Calculated properties

Task: estimate the PET-OMat-S (machine-learned potential) result for Cu2NiSn (P4/nmm).
Answer: formation energy -0.05 eV/atom
As measured, Cu2NiSn (alloy, Fm-3m) has a formation enthalpy of -56.39 kJ/mol (298 K, tin solution drop calorimetry).

Task: estimate the SCAN result for Na2InH5 (P4/mmm).
Answer: formation energy 0.04 eV/atom

Task: estimate the MACE-MPA-0 (machine-learned potential) result for CuNpOP (P4/nmm, No. 129).
Answer: formation energy -1.61 eV/atom

Task: estimate the DFT-PBEsol result for BaLaNiO6Ru (I-4, No. 82) (remark: doubtful: a missing or small moment may come from starting with too little spin, or none).
Answer: formation energy -2.03 eV/atom

Task: estimate the TM result for Cu2LiS3SeTa (C2, No. 5) (remark: doubtful: it includes the strain energy of another functional's geometry).
Answer: formation energy -0.73 eV/atom

Task: estimate the vdW-DF3-opt2 result for Au2CTi2 (R-3m, No. 166).
Answer: formation energy -0.62 eV/atom

Q: What does DFT-HSE06 give for Sc6IrCo5 (Cmmm) (remark: doubtful: it includes the strain energy of another functional's geometry)?
A: The formation energy is -0.57 eV/atom.

Q: What does DFT-HSE06 give for Ge2Ir3Nb3Si (P-62m, No. 189) (remark: doubtful: it includes the strain energy of another functional's geometry)?
A: The formation energy is -0.72 eV/atom.

Task: estimate the DFT-r2SCAN result for AuBiSn (Fddd, No. 70) (remark: doubtful: it includes the strain energy of another functional's geometry).
Answer: formation energy 0.08 eV/atom

Q: What does PET-OMat-S (machine-learned potential) give for Lu2S2Te (Immm, No. 71)?
A: The formation energy is -1.83 eV/atom.

Task: estimate the DFT-PBEsol result for GaGe2NiO6 (R3, No. 146).
Answer: formation energy -1.43 eV/atom

Task: estimate the DFT-r2SCAN result for WIr8 (I4/mmm).
Answer: formation energy -0.16 eV/atom

Task: estimate the SevenNet-l3i5 (machine-learned potential) result for Ga2Ni2ScSr (P-3m1, No. 164).
Answer: formation energy -0.52 eV/atom

Q: What does DFT-r2SCAN give for CsPH (C2/m)?
A: The formation energy is -0.42 eV/atom.

Task: estimate the DFT-r2SCAN result for C8H4Cr2Te8P2 (Cmce, No. 64) (remark: doubtful: it includes the strain energy of another functional's geometry).
Answer: formation energy 0.48 eV/atom

Q: What does N12 give for Cu2P4SiSn (Aem2, No. 39) (remark: doubtful: it includes the strain energy of another functional's geometry)?
A: The formation energy is -0.02 eV/atom.